First-principles data

According to MACE-MPA-0 (machine-learned potential), trigonal MgZn3S3Te (space group P3m1) (uniaxial strain ε = +3% along [11-20]) (remark: without LO-TO splitting) has a highest phonon wavenumber at q = 0 (without LO–TO splitting) of 329 cm-1. According to PET-OMat-S (machine-learned potential), tetragonal KMnBi (space group P4/nmm) has a bulk modulus B0 of 19 GPa. At the SCAN level, monoclinic W4S5Se3 (space group Pm) ((001)-plane biaxial strain: +1%) shows a mh* (harmonic average over directions) of 0.707 mₑ. At the PBE+D3 level, trigonal InGa3Al2N6 (space group P3m1) shows a mh* (harmonic average over directions) of 0.703 mₑ. At the HSEsol level, a 2D sheet of HfSnSe4 (under an in-plane biaxial strain of -1%) (remark: doubtful: the step to a band edge, which was taken from another method's bands, may not hold here) shows a computed energy gap of 0.00 eV. According to PBEsol, vacancy-ordered double perovskite caesium hexachloroplatinate has a cell length a of 10.18 Å, a density of 4.239 g cm⁻³ and a mean NN distance of 2.610 Å. Experimentally, it has a = 10.19 Å (powder) and a density of 4.197 g/cm³. According to GW (G0W0 from LDA), cubic perovskite caesium magnesium fluoride has a computed minimum vertical band gap of 10.41 eV. At the PBEsol level, orthorhombic SnGeSi4 (space group Imm2) shows a lowest ω_opt(Γ) (< 0 if imaginary) of 71.56 cm-1.